[TASK] Sb4N6S (space group Pnnm): computed smallest direct gap = 1.603 eV
[HSE] La2NiCdO6 (space group R-3): computed smallest direct gap = 2.760 eV
[SCAN+rVV10] C6H10O3 (space group P3_2), at 4 GPa: computed smallest direct gap = 4.796 eV
[r²SCAN] NaMgSbI6 (space group P312): computed smallest direct gap = 2.641 eV
[PBEsol+U] YNi2TaO6 (space group R3): computed smallest direct gap = 3.673 eV
[BEEF-vdW] B-tantalum pentoxide, ε_biax = +1% in the (100) plane: computed smallest direct gap = 3.392 eV; vs measured: unstrained Ta2O5 (Amm2): band gap 4.0 eV (powder, diffuse reflectance)
[TPSSh] ZnHg2S2Se (space group Cmc21): computed smallest direct gap = 0.887 eV
[r²SCAN] TlGaF6 (space group R-3): computed smallest direct gap = 3.656 eV
[r²SCAN] HAlSeO5 (space group C2/c): computed smallest direct gap = 3.935 eV
[HSE] bismuth sulfide (space group Pccn), ε_biax = +2.4% in the (001) plane: computed smallest direct gap = 2.551 eV; vs measured: Bi2S3 (Pnma): smallest direct gap 1.7 eV (electrodeposited film)
[evGW0@r2SCAN] bismite (bismuth oxide), under uniaxial strain of -1% in the [100] direction: computed smallest direct gap = 3.607 eV; vs measured: unstrained Bi2O3 (β, tetragonal, P-421c): band gap 2.58 eV
[HSE] K2HgSiTe4 (space group I-42m): computed smallest direct gap = 1.695 eV
[HSE] germanium dioxide (space group C2/m): computed smallest direct gap = 4.332 eV; vs measured: GeO2 (rutile, P42/mnm): optical gap 5.35 eV (direct-allowed transition)
[r2SCAN+D3(BJ)] C6H16O14 (space group P-1), ε_biax = -1.5% in the (001) plane: computed smallest direct gap = 5.948 eV
[HSE06+D3(BJ)] C8O4Se2 (space group Pca21): computed smallest direct gap = 2.272 eV, hole mass (harmonic mean over directions) = 1.552 m_e
[HSE06+D3(BJ)] VOCl3 (space group Aem2): computed smallest direct gap = 3.919 eV
[HSE] InAl3STe5 (space group Cm), lattice parameters set to InSb3STe5 values: computed smallest direct gap = 1.634 eV
[r2SCAN0] AuSb3O6 (space group P2/m), lattice parameters set to AuBi3O6 values: computed smallest direct gap = 2.627 eV
[HSE] Al8P5As3 (space group Pm): computed smallest direct gap = 2.071 eV, energy relative to the Amm2 order with 38% unlike pairs = -0.302 meV/atom
[TM] calcium squarate (space group I4_1/amd), under uniaxial strain of -0.8% in the [100] direction: computed smallest direct gap = 4.101 eV
[r²SCAN] BaAs2O6 (space group C2/c), -0.75% uniaxial strain along [001]: computed smallest direct gap = 3.744 eV
[HSE06+D3(BJ)] AsSCl (space group P-1): computed smallest direct gap = 3.282 eV
[DD-RSH-CAM] Ba2ZnF6 (space group I4/mmm), ε_biax = -3% in the (110) plane: computed smallest direct gap = 11.24 eV
[AM05] HgAsP (space group P3m1) (remark: doubtful: it relaxed to a cell whose proportions differ from the given one's by over 8%): computed smallest direct gap = 1.035 eV